First-principles data

compound	symmetry	case	lab value	functional	remark	result
CdNi7O8	Amm2	-	-	r²SCAN	-	largest spin moment on one atom 1.680 μB
grattarolaite (Fe3PO7)	R3m	-0.75% biaxial strain in the (0001) plane	-	PET-OMat-S (machine-learned potential)	not the ground state; without LO-TO splitting	highest zone-center phonon frequency 1032 cm⁻¹
Ca2Sn	P63/mmc	-	-	GGA-PBE	-	volume 31 Å³ per atom
CdZn2Te3	I-4m2	-	-	GGA-PBEsol	-	lattice constant a 4.386 Å; lattice constant c 18.68 Å; density 5.784 g/cm³; mean distance to the nearest neighbour 2.665 Å; shortest distance from Zn to its first shell of neighbours 2.639 Å; longest distance from Zn to its first shell of neighbours 2.645 Å
Ba1 O6 Sr1 Ti2	No. 107	biaxially strained by -2% in the (100) plane	-	GGA-PBEsol	-	energy relative to the unstrained cell 10.01 meV/atom; mean in-plane stress, positive in tension -6.565 GPa
NbW	Cmmm	-0.75% uniaxial strain along [010]	-	GGA-PBE	-	lowest optical phonon at the zone centre (negative if imaginary) 160.4 cm⁻¹
Ag3 I4 Na1	No. 215	-	-	GFN1-xTB (tight binding)	-	elastic constant C44 9.03 GPa
Cd1 Mg4 O5	No. 119	biaxially strained by -1.6% in the (001) plane	-	GGA-PBEsol	-	strain normal to the (001) plane 2.423 %
Cd1 Te2 Zn1	No. 160	+3.6% shear, axes [1-100] and [0001]	-	bond-order (force field)	-	energy relative to the unstrained cell 2.568 meV/atom; shear stress 0.738 GPa
Ge1 Pd4 Si3	No. 6	-	-	GGA-PBE	-	shortest distance from Ge to its first shell of neighbours 2.533 Å; longest distance from Ge to its first shell of neighbours 2.845 Å
Hf3 O8 Sn1	No. 115	-	-	GW (G0W0 from PBE)	-	theoretical band gap 4.0 eV
O4 Sr3 V1	No. 221	-	-	HSE	-	theoretical band gap 3.9 eV
Al1 Ge1 Nd1	No. 109	biaxially strained by +2.4% in the (001) plane	unstrained Al1 Ge1 Nd1 (tetragonal LaPtSi type, I41md): ordered moment = 3.03 μB (for Nd, 1.5 K, single crystal neutron diffraction)	LAK	-	density of states within about 0.2 eV of the Fermi level 0.951 states/eV per atom; spin polarisation near the Fermi level 73.09 %; largest spin moment on one atom 3.013 μB; energy relative to the unstrained cell 9.862 meV/atom; mean in-plane stress, positive in tension 2.805 GPa
F8 Li4 Mn1	No. 3	-	-	PBE+U	-	formation energy -2.9 eV per atom
Cd1 Mn1 Te2	No. 8	-	Cd1 Mn1 Te2 (alloy, F-43m): band gap = 2.1 eV (293 K, optical absorption edge)	GGA-PBEsol	-	theoretical band gap 0.9 eV
S1 Se1 W1	-	isolated sheet	-	revPBE	-	ionization potential 5.3 eV
Ni5Cu3Al4	P3m1	-	-	SevenNet-0 (machine-learned potential)	without LO-TO splitting	highest zone-center phonon frequency 295 cm⁻¹
As3 Ga4 P1	No. 7	-	-	PET-OMat-S (machine-learned potential)	-	volume 23 Å³ per atom
Hf3 Si4 Ti1	No. 65	-	-	r²SCAN	-	theoretical band gap 0.0 eV
Ba1 Ca1 O6 Sn2	No. 6	-	-	GGA-PBEsol	-	volume 14 Å³ per atom
ScPbSbBr2	P-6m2	-	-	rVV10	doubtful	hole mass (harmonic mean over directions) 1.302 m_e
Mn3CoCu2Al6	P4/mmm	-	-	LDA	doubtful: it includes the strain energy of another functional's geometry	formation energy -0.3 eV per atom
Cu2HgSiTe4	Aem2	-	-	GGA-PBEsol	-	formation energy -0.1 eV per atom
Be1 Cd1 P4 Si2	No. 82	at 4 gigapascals	-	GGA-PBE	-	change in volume -4.291 %